DFT results

According to r2SCAN0, InAlGa2O6 (Cm, #8) (+1.2% [100] uniaxial strain) has a computed smallest direct gap of 5.079 eV.
According to DFT-PBE, Cs2AuInBr6 (I4/mmm, #139) (remark: without LO-TO splitting) has a highest zone-center phonon of 209 cm-1.
According to DFT (LDA), SiGe5N8 (Pm) (+1.5% biaxial strain in the (010) plane, other dimensions held) has a computed smallest direct gap of 2.275 eV.
According to DFT-r2SCAN, BaSrTi2O6 (Fm-3m, #225) (P = 20 GPa) (remark: doubtful) has a hole mass (harmonic mean over directions) of 1.106 m_e.
At the DFT-PBEsol level, HfZrN2 (R-3m) (-2.25% biaxial strain in the (0001) plane) shows a strain normal to the (0001) plane of 1.992 %.
At the r2SCAN+rVV10 level, AlB3N2P2 (Pmm2) shows a computed smallest direct gap of 1.548 eV.
According to rev-vdW-DF2, SnGe3Se2S2 (Pm, #6) ((001) plane strained biaxially by +1.5%) has a hole mass (harmonic mean over directions) of 0.539 m_e, an energy relative to the unstrained cell of 2.498 meV/atom and a mean in-plane stress, positive in tension of 1.225 GPa.
At the PBE+U level, C2/c clinoferrosilite (FeSiO3) shows a volume of 12 Å³/atom. Experiment gives FeSiO3 (Pbca) a volume of 10.94 Å³/atom (diffraction).
According to vdW-DF-cx, Pb2ZrHfO6 (I4mm, #107) has a formation energy of -2.8 eV/atom.
At the PBEsol0 level, zinc-blende CdSe (F-43m) (-1% biaxial strain in the (001) plane) shows a computed band gap of 1.8 eV. Experiment gives unstrained CdSe (zincblende, F-43m) a band gap of 1.7 eV (300 K).
According to DFT-r2SCAN, BaSrZr2O6 (P4/mmm, #123) (remark: doubtful) has a hole mass (harmonic mean over directions) of 1.286 m_e.
According to DFT-PBEsol, ZnB12C2 (R-3m, #166) has a density of 3.160 g/cm³, a mean distance to the nearest neighbour of 1.667 Å, a lattice constant a of 5.603 Å, a lattice constant c of 12.70 Å and a mean distance from the Zn site to its 2 nearest neighbours of 1.861 Å.
At the optB88-vdW level, CdTeMoO6 (P-42_1m, #113) ((001) plane strained biaxially by +1%) shows a computed band gap of 3.1 eV. As measured, unstrained CdTeMoO6 (tetragonal, P-421m) has a band gap of 3.59 eV.
According to r2SCAN+D3(BJ), TaMo3S7Te (Cm, #8) has a lattice constant a of 25.70 Å, a lattice constant b of 3.258 Å, a lattice constant c of 5.633 Å, a density of 5.925 g/cm³, a mean distance to the nearest neighbour of 2.436 Å and a β of the conventional cell of 102.6 °.
According to SCAN, Fe2SeTe (P-3m1, #164) has a magnetic moment of 1.4 μB/atom.
According to DFT-PBE, Y2TaNbO8 (C2, #5) ((001) plane strained biaxially by -1%) has a computed band gap of 3.6 eV.
At the DFT (LDA) level, a two-dimensional (2D) nanosheet of Bi5SbSeTe8 (uniaxial Δa/a0 = +1.5% at fixed transverse dimensions, with a the shortest lattice vector) shows an electron affinity of 4.8 eV.
At the DFT-PBE level, InTaCl8 (P2, #3) (remark: doubtful) shows a hole mass (harmonic mean over directions) of 3.604 m_e.
According to MACE-MPA-0 (machine-learned potential), Ni2AuGe (Fm-3m, #225) has a volume of 14 Å³/atom.
At the DFT-PBEsol level, Zr2PO (R-3m, #166) (P = 7.5 GPa) shows a volume of 14 Å³/atom.
According to WC+U, NaFeO2 (C2/m, #12) ((100) plane strained biaxially by +1%) has a largest spin moment on one atom of 4.168 μB. Experiment gives unstrained NaFeO2 (β, Pna21) an ordered moment of 4.2 μB (for Fe, 290 K).
According to DFT-r2SCAN, YTaO4 (P-4m2, #115) (P = 4 GPa) has a volume of 11 Å³/atom. Experiment gives YTaO4 (P2/c) at ambient pressure a volume of 12.25 Å³/atom (diffraction).
According to LDA+U, CuSnO3 (C2/m, #12) has a largest spin moment on one atom of 0.647 μB.
At the DFT-r2SCAN level, MgInAlO4 (Imma, #74) ((001) in-plane biaxial strain of -2.25%, no out-of-plane cell relaxation) shows a mean distance to the nearest neighbour of 1.951 Å, a shortest distance from Al to its first shell of neighbours of 1.900 Å and a longest distance from Al to its first shell of neighbours of 1.955 Å.